1. CaB<sub>2</sub>O<sub>3</sub>F<sub>2</sub> [P31m]: DFT-PBEsol cell volume per atom 9.3 Å³/atom
2. MoCu [Pmma]: DFT-PBEsol cell volume per atom 13.4 Å³/atom
3. VCo<sub>3</sub> [Pm-3m]: MEAM (force field) cell volume per atom 11.2 Å³/atom [lab value: VCo3 (P6/mmm): volume = 11.21 Å³/atom (diffraction)]
4. Sn<sub>2</sub>BiScSe<sub>2</sub>S<sub>3</sub> [Cm]: DFT-PBEsol cell volume per atom 25.5 Å³/atom
5. Pb<sub>2</sub>SnSTe<sub>2</sub> [I4/mmm], at 4.5 gigapascals: DFT-r2SCAN cell volume per atom 29.2 Å³/atom
6. gamma-germanium nitride [Fd-3m], -2.4% biaxial strain parallel to (110): DFT-HSE06 cell volume per atom 9.4 Å³/atom
7. CdO (cadmium oxide) [Fm-3m], -1% biaxial strain parallel to (110): WC cell volume per atom 12.7 Å³/atom [lab value: unstrained CdO (Fm-3m): volume = 12.94 Å³/atom (diffraction)]
8. PbSnSeTe [Amm2]: rVV10 cell volume per atom 31.6 Å³/atom
9. beta-lutetium pyrosilicate: MACE-MPA-0 (machine-learned potential) cell volume per atom 12.7 Å³/atom [lab value: volume = 12.51 Å³/atom (293 K, diffraction)]
10. VPbO<sub>2</sub> [R-3m]: DFT-r2SCAN cell volume per atom 14.5 Å³/atom
11. Sc<sub>4</sub>ZrO [C2/c]: MACE-MPA-0 (machine-learned potential) cell volume per atom 19.8 Å³/atom
12. Ag3SbO4 [P-43n]: DFT-r2SCAN cell volume per atom 15.4 Å³/atom